Computed values

- an adatom of Sb on free-standing monolayer 1T-PtS2: HSE06 hybrid DFT (remark: not checked against measurements) binding energy of the free neutral atom to the sheet (positive if bound) 0.73 eV
- NH2- and NH-covered beta-phase Si3N4(0001) (6.0 and 6.0 per nm², respectively), surface N atom (bonded to 2 H and Si, and to Hf of the adsorbate; donating an H bond to N; level with the adsorbate-free surface's top heavy atom; one of 3 alike) beside the adsorbed product of the step N-H* + HfCl4 → N-HfCl3* + HCl, adsorption density 0.67 nm⁻²: HSE06 ΔSCF on r²SCAN+rVV10 geometries (remark: its lab check passed, but had no case like this; the product may have lower forms) N 1s binding energy (referenced to the vacuum level of the adsorbate-free surface, calibrated to one measured line) 402.27 eV, EB(N 1s) − EB(substrate N 1s) 1.83 eV
- interstitial Ir in fluorinated silica glass (SiOF) containing 7% F, averaged over cells with only the lowest-energy site of each counted: r2SCAN meta-GGA (remark: not checked against measurements; the glass is a bond-switching model) (+2/+1) double donor level above the valence band 1.35 eV, (+1/0) donor level above the valence band 2.34 eV, (0/-1) acceptor level above the valence band 4.36 eV
- amorphous SiO2 with 4.1 OH per nm², reaction O-H* + HfCl4 → O-HfCl3* + HCl at a full inhibitor layer of (dimethylamino)trimethylsilane (bound by SiMe3(NMe2) + H* → SiC3H9* + C2H7N; 2.8 per nm²), less one molecule per cell,, 1.45 nm² cell, gas at 10 Pa: transition-state theory on ωB97M-V//r²SCAN+rVV10 (remark: not checked against measurements; one patch of a glass that a learned potential made; the slab has a lower form; with estimated vibrations) activation energy for reaction out of the adsorbed state from the Arrhenius equation at 250 °C 0.81 eV, log10 of the forward rate constant from the adsorbed state (s⁻¹) at 250 °C 5.3, log10 of the rate constant of the reverse reaction in s⁻¹ at 250 °C 10.0, Arrhenius activation energy for desorption of the gaseous product at 250 °C 0.37 eV, log10 k in s⁻¹ for the product desorption step at 250 °C 12.1, log10 of the reactive uptake coefficient at 250 °C -1.9
- MoP (P-6m2), suspended (0001)-oriented film, 3.02 nm in thickness,, 19 atomic layers, P-terminated on both sides, T = 300 K, transport along [1-100]: PBEsol on rescaled r²SCAN geometries (remark: not checked against measurements) conductance per unit width in the ballistic limit (Fermi energy shifted by -0.2 eV) 20.5 G₀/nm, conductance per unit width in the ballistic limit (Fermi energy shifted by -0.1 eV) 20.8 G₀/nm, conductance per unit width in the ballistic limit (Fermi energy shifted by +0.1 eV) 23.3 G₀/nm, conductance per unit width in the ballistic limit (Fermi energy shifted by +0.2 eV) 22.4 G₀/nm
- HfO2:Mn (Pca2₁, 6.25% cation-site substitution, 3.12% of O sites vacant for charge balance), cell and ions relaxed to zero stress, single Hf30Mn2O62 SQS cell, single-domain state, 1 along the long axis, 3 along P measured from the fluorite phase: DFT-LDA (remark: not checked against measurements) stiffness coefficient C44 82 GPa, stiffness coefficient C55 83 GPa, stiffness coefficient C66 119 GPa
- Si-Si oxidation by H2O2(aq) at SiHF-Si (edge of H-passivated Si10 cage, Si(100) cluster model), microsolvated by 3 additional H2O, c(etchant) = 1 mol/L, oxidation in multiple steps: LC-ωPBE-D3(BJ)/SMD//B3LYP-D4 (remark: this method missed its lab check; in ωB97M-V/SMD it lies below a neighboring minimum, so is no barrier from that side) Gibbs energy of activation for TS1 measured from the separated reactants (Si-O formation and H transfer, 25 °C) 38.0 kJ/mol
- Mo (Im-3m), Au on Mo's site at the 1/2⟨111⟩ 71° mixed dislocation, Burgers vector 1/2⟨111⟩, line along ⟨111⟩, glide plane (110), one defect per 8.1 Å of line: r²SCAN on PBEsol geometries (remark: this method missed its lab check in other metals) defect–dislocation binding energy, positive for attraction 1.05 eV
- bare tungsten(110), MoOF4 adsorbed on a full inhibitor layer of bis(dimethylamino)dimethylsilane (bound by SiMe2(NMe2)2 → SiC4H12N* + C2H6N*; 1.3 per nm²), less one molecule per cell,, 1.48 nm² periodic slab model: transition-state theory on optB88-vdW//r²SCAN+rVV10 (remark: not checked against measurements; with estimated vibrations) Arrhenius desorption activation energy of the intact molecule at 400 °C 4.02 eV, base-10 logarithm of the rate constant for desorption of the intact molecule in s⁻¹ at 250 °C -20.3, base-10 logarithm of the rate constant for desorption of the intact molecule in s⁻¹ at 400 °C -11.6, base-10 logarithm of the rate constant for desorption of the intact molecule in s⁻¹ at 550 °C -6.1
- gaseous Ti(OtBu), name: (tert-butoxo)titanium: ωB97M-V//ωB97X-D3(BJ) (remark: not checked against measurements; a ground state's spin is unsure) VIE 6.00 eV, AIE (cation rearranges) 6.06 eV, EA (vertical) 0.49 eV, electron affinity (adiabatic) 0.73 eV
- B2 RuZr (Pm-3m): RPBE lattice constant a 3.289 angstrom [expt.: a = 3.253 Å (diffraction)]
- antiparallel bilayer of CdI2-type ZnCl2 on H-MoTe2 midway between AbA BaC and AbA CbA stacking, stacking order: bottom → top, anions: uppercase, in-plane lattices: strained to match: DFT-LDA (remark: not checked against measurements) total energy relative to the AbA BaC configuration 15.05 meV per unit cell, van der Waals gap (distance between facing atomic planes) 3.409 angstrom, potential step ΔV (upper minus lower vacuum) 128.1 mV
- Zn-site-doped ZnO (P63mc, [La]/([La]+[Zn]) = 6.25%, N_La = 2.6×10²¹ cm⁻³), periodic neutral impurities, r2SCAN lattice of the undoped host, spin-orbit coupling neglected: r2SCAN meta-GGA (remark: not checked against measurements) change in VBM energy due to doping, with the host atom cores as reference 0.043 eV, Bloch spectral weight of the VB edge 74 %, La contribution to the valence band maximum 0.1 %, doping-induced conduction band edge shift (aligned at the host cores) 0.065 eV, Bloch character retained by the conduction band edge 86 %, lanthanum character of the conduction band edge 3.0 %
- Pt (Fm-3m), Ag impurity on the (111) surface, unreconstructed vicinal (332) surface, close-packed B-type steps (triangular microfacet), terrace width 12.8 Å, one Ag per 8.3 Å of step length, relative to Ag substituting for a surface Pt atom at the terrace center: RPBE on rescaled PBEsol geometries (remark: not checked against measurements) relative energy of the solute on a step-edge Pt lattice site -0.29 eV, substitutional site energy at a surface-layer Pt position at the step bottom 0.20 eV, site energy as a step-attached adatom (extra Pt atom referenced to the bulk) -0.26 eV, terrace adatom site energy E_site (bulk reference for the extra host Pt atom) 0.06 eV
- amorphous InZnO_x (In/Zn = 5/1), In atom (bonded to 5 O; 3.27 Å from the defect) at interstitial H (charge +1; as a hydroxyl; nearest metals In at 2.5 Å, In at 2.6 Å, In at 2.7 Å, In at 2.9 Å and In at 3.0 Å): r2SCAN meta-GGA (remark: such values missed their lab check, which had only other elements; a learned potential made the glass) ¹¹⁵In quadrupolar coupling constant C_Q 365 MHz, η (EFG) 0.22
- polar orthorhombic (Pca21) Hf0.5Zr0.5O2 with Si on 3.12% of the cation sites, stress-free, one quasi-random Zr16Hf15SiO64 cell, uniform polarization reversal with oxygen crossing the cation planes, through Pbcm: r²SCAN+rVV10 mean anion–cation relative displacement 0.731 angstrom, effective anion charge averaged over the switching path -2.04 e
- AlC2Ti3 MAX phase: PBEsol + Boltzmann transport (remark: the same calculation in r2SCAN missed its lab check) ρph along the a axis at 673 K 31.4 μΩ·cm, electron-phonon resistivity at 673 K along [001] 147 μΩ·cm, average electrical resistivity over crystal directions at 673 K, phonon scattering only 42.5 μΩ·cm
- an O vacancy near the interface of amorphous Al2O3 on amorphous SiO2, 5.9 Å into the amorphous SiO2 from interface 2, at a site bonded to 2 Si: r2SCAN meta-GGA (remark: one site in one model; one charge is only metastable; not converged with the cell's size; the same calculation in HSE06 missed its lab check) (+1/0) charge transition level above the a-Al2O3 VBM -0.04 eV
- otherwise H-passivated (110) surface of Ge, band of the bend of SiH bonded to Ge (one mode per cell) at the reacting site after the step SiH3* → SiH* + H2(g) (at two bonded surface atoms (Ge-SiH3 and Ge-H)), slab model with a cell area of 1.4 nm²: DFT (PBEsol) (remark: not checked against measurements; the product may have lower forms) infrared intensity per cell for polarization perpendicular to the surface 0.1 km/mol
- N3≡Ga• dangling bond near the Al2SiO5/GaN(0001) interface, 0.9 Å into the GaN from interface 1, the Ga face, (0001), of GaN against Al2SiO5, total charge 0, reaction: Ga• + HF → Ga-F + H: HISS (remark: one path at one site in one model; not checked against measurements) initial-state energy relative to the isolated neutral dangling bond and gas-phase HF 1.23 eV, transition-state energy relative to the isolated neutral dangling bond and gas-phase HF 1.40 eV, relative energy of the final state (zero: separated neutral dangling bond and HF gas molecule) 0.74 eV, energy of the separated products relative to the separated reactants 0.42 eV
- rutile TiO2 with 1 Zn for Ti and 2 F for O in 8 formula units, lowest arrangement found, stress-free, space group C2/m, the ideal rutile cell's axes a ≤ b: r²SCAN+rVV10 (remark: not checked against measurements) lattice constant a 4.613 angstrom, unit cell parameter b 4.613 angstrom, c 2.966 angstrom, volume per formula unit 31.54 Å³, maximum deviation from 90° of the angles between lattice vectors 1.5 degrees
- (0001) facet of hexagonal La2O3 bearing 10.0 hydroxyl (OH) groups per square nanometer, reaction aniline → NHPh* + H* (by N-H scission), 1.20 nm² surface unit cell, gas-phase pressure of 10 Pa: transition-state theory on ωB97M-V//r²SCAN+rVV10 (remark: r2SCAN+rVV10 missed its lab check on sticking probabilities; includes a rearrangement of the surface; the slab has a lower form; the surface has many forms, and lower ones may exist; with estimated vibrations) log10 of the forward rate constant from the adsorbed state (s⁻¹) at 250 °C 8.6
- AlN(10-10), with one NH2 on each top Al and one H on each top N, reaction N-AlMe2* + NH2 → N-AlMe(CH2)* + NH3 (hydrogen abstraction by a radical; following N-H* + AlMe3 → N-AlMe2* + CH4; the grafted Al is bonded to one N and one NH2 of the surface), 0.93 nm² cell: r²SCAN+rVV10 (remark: charges from the smooth valence density) transition-state Bader charge of the reacting carbon atom -0.73 e, transition-state Bader charge of the reacting hydrogen atom 0.20 e, transition-state Bader charge of the reacting nitrogen atom -0.99 e
- diamond cubic Si, defect pair of a substitutional Ga atom and interstitial C, charge 0, spin 1/2, about C2v symmetry, nucleus: Si with 4 Si at 2.35 to 2.36 Å, 8.95 Å from the atom with the most spin, mean of 4 alike: r²SCAN on HSE06 geometries (remark: rough, as it's sensitive to the k-mesh; the isotropic part lacks core polarization) isotropic hyperfine constant a(²⁹Si) -5.03 MHz, anisotropic ²⁹Si hyperfine constant b (A∥ = a + 2b) -0.24 MHz
- the reaction SiClCH3* → CH3* + SiCl* on Si-terminated C54-TiSi2(111): RPBE//rev-vdW-DF2 activation barrier relative to the adsorbed reactant 1.27 eV
- gas-phase reaction TiH(NMe2)3 → Ti(NMe2)3 + H: CCSD(T)//PBE0-D3(BJ) (remark: not checked against measurements) DH_298 (bond dissociation enthalpy) 299.2 kJ/mol
- ordered Ga0.125Al0.875N (Cm), W-on-Ga substitution, ordered alloy: r2SCAN meta-GGA (remark: this charge state isn't settled) W–N nearest-neighbour bond length for charge 0 2.00 angstrom, tungsten displacement from the lattice site in the 0 charge state 0.18 angstrom
- CH3CCHCCH2 adsorbed on RhAl(110) exposing both Al and Rh atoms: r²SCAN+rVV10//rev-vdW-DF2 (remark: the same calculation in rev-vdW-DF2 missed its lab check) formation energy with CH4(g) and H2(g) as reference states 5.44 eV
- gaseous GaCl(NMe2)2, name: chlorobis(dimethylamido)gallium: binary-encounter-Bethe (BEB) theory on Hartree-Fock orbitals with an ωB97M-V threshold (remark: not checked against measurements) total electron-impact ionization cross section at 10 eV 0.334 Å², total electron-impact ionization cross section at 12 eV 0.914 Å², total electron-impact ionization cross section at 15 eV 2.65 Å², total electron-impact ionization cross section at 20 eV 7.05 Å², total electron-impact ionization cross section at 30 eV 13.7 Å², total electron-impact ionization cross section at 50 eV 19.4 Å²
- isolated slab with 6 metal-atom layers built from bulk ferroelectric Pca21 Hf0.5Zr0.5O2 in the (001) orientation, c is the polar axis, cation planes alternate between Hf and Zr, top and bottom surfaces each gain 4 H2O per cell (26 Å²), face names follow the as-cut polarization: r²SCAN+rVV10 (remark: not checked against measurements; the film left that phase as it relaxed, and what it became depends on the search) deviation of the cation interplanar spacing d_1,2 from its bulk value (planes indexed from the surface with positive polarization charge) 9.6 %, deviation of the cation interplanar spacing d_2,3 from its bulk value (planes indexed from the surface with positive polarization charge) -7.3 %, deviation of the cation interplanar spacing d_3,4 from its bulk value (planes indexed from the surface with positive polarization charge) 10.9 %, deviation of the cation interplanar spacing d_4,5 from its bulk value (planes indexed from the surface with positive polarization charge) -7.3 %, deviation of the cation interplanar spacing d_5,6 from its bulk value (planes indexed from the surface with positive polarization charge) 9.6 %
- cyclo[C(CH2CH3)CH2CH2CH2CH] adsorbed on Ni/Si-terminated NiSi(010) (axes b < a < c): detailed balance with unit sticking on optB88-vdW//rev-vdW-DF2 (remark: the same calculation in rev-vdW-DF2 missed its lab check on binding energies) log10(k_des/s⁻¹) at 200 °C -1.5, log10(k_des/s⁻¹) at 300 °C 2.0, log10(k_des/s⁻¹) at 400 °C 4.5
- α-GeSe (Pnma), interstitial P: HSE06 hybrid DFT (remark: this charge state isn't settled) P–Se nearest-neighbour bond length for charge +3 2.21 angstrom, P–Se nearest-neighbour bond length for charge +2 2.21 angstrom, P–Se nearest-neighbour bond length for charge 0 2.18 angstrom, P–Se nearest-neighbour bond length for charge -1 2.19 angstrom